| Formula | Symmetry | System | Method | Remark | Volume [Å³ per atom] | expt. |
|---|---|---|---|---|---|---|
| RuNi2AgCu4 | R-3m | - | r2SCAN meta-GGA | - | 12.3 | - |
| SnSi5Ge6 | P3m1 | - | r2SCAN meta-GGA | - | 22.5 | - |
| SrTaNO2 | Ima2 | -4.5% (001) biaxial strain | SevenNet-l3i5 (machine-learned potential) | - | 13.0 | - |
| Y5Mn3Sb8 | R-3m | - | GGA-PBEsol | - | 25.6 | - |
| CsBrF6 | R-3m | - | HSE06 hybrid DFT | doubtful: two programs disagree under PBEsol | 19.9 | CsBrF6 (R-3): volume = 17.48 Å³/atom (diffraction) |
| Ti2Nb3Ru5 | P4/mmm | - | SOGGA | - | 14.8 | - |
| CuScSe2 | P3m1 | - | PET-OMAD-S+D3(BJ) (machine-learned potential) | - | 19.4 | - |
| TaNiGa | Cmcm | -2% (010) biaxial strain | MACE-MPA-0 (machine-learned potential) | - | 14.3 | - |
| MgAg5 | P-62m | - | MACE-MPA-0 (machine-learned potential) | - | 18.1 | - |
| Ga2O3 | Pnma | +2.25% strain applied along the [100] axis | r2SCAN+D3(BJ) | - | 11.4 | unstrained Ga2O3 (C2/m): volume = 10.44 Å³/atom (273 K, diffraction) |
| SnSi4O9 | C2 | at 1.5 GPa | r2SCAN+rVV10 | - | 10.9 | - |
| La5Ga4 | C2/m | - | GGA-PBEsol | - | 26.7 | - |
| Cu2AuAl | P4/mmm | - | AM05 | - | 13.4 | - |
| Pd6AlSb | P4/mmm | - | GGA-PBEsol | doubtful: it relaxed to a cell whose proportions differ from the given one's by over 8% | 15.0 | - |
| LuCoNiAs2 | P4/nmm | - | GGA-PBEsol | - | 15.0 | - |
| Ga6AlN2As5 | Cm | -3.6% strain applied along the [010] axis | r2SCAN meta-GGA | - | 18.5 | - |